* ordered Zr0.5Ti0.5F3 in Fm-3m, #225: r2SCANh volume 17 Å³/atom; vs experiment: volume 17.29 Å³/atom (diffraction)